Computed values

[MACE-MPA-0 (machine-learned potential)] B2 O7 Pb1 Sc2 (R32): G_VRH = 17.00 GPa, modulus of elasticity (Hill average) = 47.23 GPa, C11 = 96.35 GPa, C12 = 49.52 GPa, C13 = 53.75 GPa, C33 = 148.1 GPa
[PBE] Ag1 Co1 Cu1 Pt1 (Pmmm): total magnetic moment per atom = 0.54 μB/atom
[PBE+U] La1 Mn2 O8 Sr3 (Amm2): E_f = -2.90 eV/atom
[LDA] Sb1 Sc1 Se1 Te2, free-standing 2D crystal, uniaxial Δa/a0 = +1%, with a the shortest lattice vector (remark: doubtful): conduction band minimum below the vacuum level = 5.31 eV
[PBEsol] Co3 Fe2 (I4/mmm): total magnetic moment per atom = 2.13 μB/atom
[PET-OMat-S (machine-learned potential)] Bi1 Br1 Cl5 Cs2 In1 (I4mm): V/N = 39.4 Å^3/atom
[PBE+U] Ag3Ni3CrO8 (R-3m): total magnetic moment per atom = 0.33 μB/atom
[PBE] Ga1 In1 O6 Zn3 (R3m), -3% uniaxial strain parallel to [0001]: average Poisson strain = 0.981 %
[vdW-DF] C5 Ge3 Si5 Sn3 (P3m1), +2% uniaxial strain parallel to [1-100]: density of states N(E) averaged over approximately EF ± 0.4 eV = 0.137 states/eV per atom
[MACE-MPA-0 (machine-learned potential)] cubic CsHgCl3 (Pm-3m), +1.5% uniaxial strain parallel to [110]: softest optical mode frequency at q = 0 (negative if unstable) = 33.45 cm⁻¹
[PBE] ordered Mg0.25Zn0.75O (P3m1), (0001) plane strained biaxially by +1% (remark: doubtful): mean electronic dielectric constant ε∞ = 4.457
[r2SCAN+rVV10] Al3 Co1 (P4/mmm): V/N = 13.7 Å^3/atom
[PBE] In4 Mn3 Pb1 Sr2 (P-4m2): total magnetic moment per atom = 0.41 μB/atom
[HSE06] GeC (F-43m), on the lattice of SiC: calculated bandgap = 2.58 eV
[PET-OMat-S (machine-learned potential)] Nb1 O4 Y1 (P21), (001) plane strained biaxially by -2%: V/N = 12.1 Å^3/atom [lab value: unstrained Nb1 O4 Y1 (C2/c): volume = 12.36 Å³/atom (diffraction)]
[MACE-MPA-0 (machine-learned potential)] ordered Ba0.5Ca0.5Hf0.5Zr0.5O3 (I-4), (100) plane strained biaxially by -0.5%: E_strain = 0.703 meV per atom, mean in-plane stress (negative in compression) = -1.596 GPa
[PBE] tetragonal Tl2Ba2CuO6: total magnetic moment per atom = 0.00 μB/atom
[PBE] B6 Nb3 Ni20 (Fm-3m): E_f = -0.35 eV/atom
[PBEsol] Pd1 Pt1 Si2 (P21/m), -1.2% uniaxial strain parallel to [001]: density of states N(E) averaged over approximately EF ± 0.2 eV = 0.236 states/eV per atom, E_strain = 1.061 meV per atom, uniaxial stress σ (positive in tension) = -1.995 GPa
[optB88-vdW] zinc-blende AlAs (F-43m): V/N = 23.5 Å^3/atom [lab value: volume = 22.67 Å³/atom (diffraction)]
[GW (G0W0 from LDA)] NaCl-type KH: calculated bandgap = 5.89 eV
[GFN1-xTB (tight binding)] GaAs (P63/mmc): bulk modulus K = 65 GPa [lab value: GaAs (F-43m): bulk modulus = 74.7 GPa]
[PBE+U] O15 Sr6 V4 Y2 (C2): E_f = -3.03 eV/atom
[r2SCAN+rVV10] Mo1 Te4 Ti1 (P-6m2) (remark: doubtful: it includes the strain energy of another functional's geometry): E_f = -0.49 eV/atom
[PBEsol] Ge1 O6 Si2 (C222), (100) plane strained biaxially by +2.4%: V/N = 15.0 Å^3/atom
[PBEsol] Mn1 S2 Zn1 (Cm), (001) plane strained biaxially by -0.75% (remark: doubtful): electron band mass = 2.14 m_0
[PBE] CsAlH4 (I-4m2): hole eff. mass (directional harmonic avg.) = 1.429 m_0
[LDA] As1 Li1 (P4/mmm): V/N = 15.3 Å^3/atom [lab value: As1 Li1 (P21/c): volume = 18.01 Å³/atom (diffraction)]
[PBE] Hf1 S5 Se1 Sn2 (P3m1): electron band mass = 0.49 m_0
[PBEsol] ordered Zr0.25Ti0.75O2 (P-4m2): V/N = 12.1 Å^3/atom
[PBE] ordered InAs0.5Sb0.5 (P3m1): V/N = 32.7 Å^3/atom
[PBE] Cs2LaYZn2Te6 (C2/m), -1% uniaxial strain along [001]: maximum distance from Zn to its first-shell neighbors = 2.804 Å, average Poisson strain = 0.195 %